First-principles data

Q: What does MS-B86bl give for MnRu5Si4 (space group P4/mmm) (remark: not the ground state)?
A: The volume per atom is 12.6 Å3/atom.

Task: estimate the rVV10 result for C2H5N7O4 (space group P21/c) (at a pressure of 1.5 GPa).
Answer: volume per atom 8.8 Å3/atom
As measured, C2H5N7O4 (P21/c) at ambient pressure has a volume of 9.37 Å³/atom (153 K, diffraction).